lithium metathioborate (I-42d, #122) by DFT (PBEsol) -> hole conductivity effective mass (directional harmonic mean) 0.475 m_e, Voigt–Reuss–Hill shear modulus 37.45 GPa, VRH Young's modulus 95.91 GPa, elastic stiffness coefficient c11 137.5 GPa, elastic stiffness coefficient c12 32.52 GPa
anti-CdI2-type tantalum hemicarbide, under biaxial strain of +1.6% in the (11-20) plane, other dimensions fixed by HSE06 hybrid DFT (remark: doubtful) -> ⟨v_F⟩ 4.357 10⁵ m/s
Co2Ge2STe3 (R3m, #160) by optB88-vdW -> mean density of states in a window of roughly ±0.2 eV centred on E_F 0.575 states/eV per atom
ordered SnS0.25Se1.75 (P3m1, #156) by HISS+SOC -> calculated bandgap 1.1 eV
BaAu2P4 (Fddd, #70) by HSE06 hybrid DFT -> formation energy -0.5 eV/atom
chalcopyrite ZGP by r2SCAN meta-GGA -> volume 20 Å³/atom; vs experimental value: volume = 20.05 Å³/atom (diffraction)
CrB-type nickel monoboride, uniaxially strained by -4.5% along [010], zero transverse strain by DFT (PBEsol) -> calculated bandgap 0.0 eV; vs experimental value: unstrained NiB (Cmcm): band gap = 0 eV (metallic, no gap)
AgBS2 (P21, #4) by DFT (PBEsol) -> electron effective mass m* 1.43 m_e